Calculated properties

With r2SCAN, we obtain for ScCo$_2$Ga (space group Fm-3m, #225) a V/N of 13 Å3/atom.

With HSE06, we obtain for MgSeO$_3$ (space group C2/c, #15) a V/N of 14 Å3/atom.

With r2SCANh, we obtain for ordered BeTe$_{0.0625}$Se$_{0.4375}$S$_{0.5}$ (space group I-42m, #121) a computed band gap with SOC of 3.13 eV, a crystal density of 3.50 g/cc and an energy relative to competing phases of 33 meV/atom.

With TASK, we obtain for BaGe$_3$SiO$_9$ (space group P-6c2, #188) a computed direct–fundamental bandgap difference (TASK) of 0.12 eV.

With r2SCAN, we obtain for a dilute As solute in TaNb$_4$C$_4$ (space group I4/m, #87) a heat of solution of arsenic on the carbon sublattice of 2.43 eV, a C-site substitutional solution enthalpy of As at solute saturation of 3.46 eV and a change in supercell volume on replacing one carbon atom with arsenic of 13.1 Å³.

Calculations on Mn2Co3Si (space group P63/mmc) with r2SCAN yield a shear modulus G of 85 GPa and a Young's modulus (Y) of 217 GPa.

Calculations on trigonal SrGe$_2$ with rev-vdW-DF2 yield a V/N of 25 Å3/atom. Measurements on it find a volume of 25.11 Å³/atom (diffraction).

Calculations on Cu$_3$AlSe$_4$(110) surface (space group I-42m, #121) with r2SCAN yield a surface energy γ of 0.5 J/m^2.

With r2SCAN+rVV10, we obtain for CrIn$_3$Al$_8$Sb$_{12}$ (space group P1, #1) a crystal density of 4.72 g/cc, an energy relative to competing phases of 65 meV/atom, an atomization energy per atom of 3.29 eV/atom and a total density of states (TDOS) at E$_F$ of 0.10 per eV per atom.

Calculations on Y$_2$Fe$_2$Co$_{15}$ (space group R-3m, #166) with r2SCAN yield a net spin moment of 1.6 Bohr magnetons per atom.

With r2SCAN, we obtain for Mn3Co4Si (space group I4/mmm) a mean formation energy of a set of vacancies of 2.12 eV.

Calculations on TaPt(211) surface (space group P4/mmm, #123) with r2SCAN yield a surface energy γ of 2.8 J/m^2.

With r2SCAN, we obtain for a dilute Se solute in Ta$_3$AlC$_2$ MAX phase a ΔH$_{sol}$(Se) of 1.78 eV, a solution enthalpy ΔH$_{sol}$ of Se at the solid solubility limit of 3.21 eV and a Se solute misfit volume ΔV of 0.6 Å³.

With r2SCAN+rVV10, we obtain for MgRh$_2$Ge (space group Fm-3m, #225) a net spin moment of 0.0 Bohr magnetons per atom.

Calculations on SmIr2Si2 (space group I4/mmm) with r2SCAN yield a bulk modulus K of 180 GPa.

Calculations on Th$_5$Rh$_2$(110) surface (space group C2/c, #15) with r2SCAN yield a surface energy γ of 1.3 J/m^2.

Calculations on Y$_2$MnCo$_2$ (space group Cmce, #64) with r2SCAN yield a formation energy per atom of -0.1 eV/atom.

With band alignment in G0W0 (on r2SCAN's bands), we obtain for orthorhombic PrGaO$_3$(100) surface (remark: about 0.7 eV more on a face of like energy; 4f levels left out) a CBO vs rutile TiO$_2$ (G0W0, most stable facet) of 2.70 eV.

With r2SCAN, we obtain for the (102) surface of LaPdSb2 (space group P4/nmm) an electron work function of 3.9 eV.

Calculations on Hf$_3$Te$_4$ (space group P6$_3$/m, #176) with r2SCAN yield a bulk modulus K of 53 GPa.

Calculations on Ca$_3$Cd$_4$Sn$_4$ (space group Immm, #71) (face: (0 0 1)) with r2SCAN+rVV10 yield an area fraction of {001} facets in the Wulff shape of 2 %.

Calculations on L21 Fe$_2$CrAl(110) surface with r2SCAN yield a F adsorption energy (r2SCAN) of -1.254 eV.

With r2SCAN, we obtain for Cs$_2$Hf$_2$O$_5$ (space group C2/m, #12) a V/N of 20 Å3/atom.

Calculations on the (010) surface of Y3Pd4Ga7 (space group C2/m) with r2SCAN+rVV10 yield a surface energy γ of 1.5 J/m^2.

Calculations on Ca$_3$VN$_3$ (space group Cmcm, #63) with HSE06 yield a computed electronic band gap of 1.9 eV.

Calculations on Zr$_2$CuGa$_3$(001) surface (space group Cm, #8) with r2SCAN+rVV10 yield a surface energy γ of 1.9 J/m^2.

Calculations on CeNiPtGe2 (space group P21/m) with r2SCAN yield a highest magnetic moment on any atom of 0.89 Bohr magnetons, a μ_0M_s of 0.00 T, a spin polarization ratio at the Fermi energy (absolute value) of 0.00 % and an E(lowest non-FM order) − E(FM) of -9 meV per magnetic atom.

Calculations on CsC$_2$N$_5$(10-3) surface (space group C2/c, #15) with r2SCAN yield a surface energy γ of 0.1 J/m^2.

With an optimally tuned hybrid (PBE-based), we obtain for Sc6MoO12 (space group R-3) a tuned percentage of short-range HF exchange of 26.2 % and a WF spread Ω for the orbital used to tune the hybrid of 1.11 Å².

Calculations on InCrO$_3$(11-20) surface (space group R-3, #148) (on: cation) with r2SCAN (remark: with the H2O split) yield an E$_{ad}$ of H$_2$O on a metal(loid) cation of -1.98 eV and a relative energy of adsorption ΔE$_{ad}$(H$_2$O) − ΔE$_{ad}$(NH$_3$) at a surface metal or metalloid ion of -0.23 eV.

With G0W0 from r2SCAN (with r2SCAN's spin-orbit coupling added), we obtain for pyrochlore Sc$_2$Ge$_2$O$_7$ a computed direct bandgap E$_g$,dir (G0W0 with SOC) of 6.53 eV and a computed difference between the direct and fundamental band gaps (G0W0+SOC) of 0.10 eV.

Calculations on chalcopyrite-type ZnSnSb$_2$(110) surface with r2SCAN+rVV10 yield an ionization potential of 4.7 eV.